{"compound": "rhombohedral NbTaAg2O6", "space_group": "No. 148", "system": "+2% uniaxial strain along [0001], other dimensions held", "method": "optB88-vdW", "CBM effective mass [m_e]": 0.46}
{"compound": "trigonal V4SSeTe6", "space_group": "No. 156", "method": "DFT (PBEsol)", "density of states N(E) averaged over approximately E_F ± 0.4 eV [states/eV per atom]": 0.579, "spin polarization near E_F [%]": -17.01, "largest on-site spin moment [μB]": 1.228}
{"compound": "CaGe2", "space_group": "I4/mmm", "method": "DFT (PBE)", "compression modulus [GPa]": 50}
{"compound": "cubic LaB6", "space_group": "No. 221", "system": "at 8 GPa", "method": "MACE-MPA-0 (machine-learned potential)", "volume [Å3/atom]": 10.0, "experiment": "LaB6 (Pm-3m) at ambient pressure: volume = 10.26 Å³/atom (diffraction)"}
{"compound": "rhombohedral TaLaMg2O6", "space_group": "No. 148", "system": "-2% biaxial strain in the (0001) plane", "method": "DFT (PBEsol)", "strain energy per atom [meV per atom]": 10.94, "average in-plane stress (tensile positive) [GPa]": -6.726}
{"compound": "trigonal Pt3Se4Te2", "space_group": "No. 164", "system": "+1.5% biaxial strain in the (0001) plane", "method": "DFT (PBEsol)", "remark": "doubtful: the k-mesh, or the interpolation on it, may be too coarse", "density of states N(E) averaged over approximately E_F ± 0.2 eV [states/eV per atom]": 0.297}
{"compound": "cubic SrFeO3", "space_group": "Pm-3m", "system": "on the lattice of BaFeO3", "method": "DFT (PBEsol)", "magnetic moment [Bohr magnetons per atom]": 0.70, "experiment": "unstrained SrFeO3 (Pm-3m): saturation moment per atom = 0.7 μB (in a saturating field, 4 K, pulsed-field magnetization along [111])"}
{"compound": "Rb2Ge2Cl3Br3", "space_group": "P-4m2", "method": "HSE06@PBE", "computed smallest valence-to-conduction band gap at the same k-point [eV]": 0.860}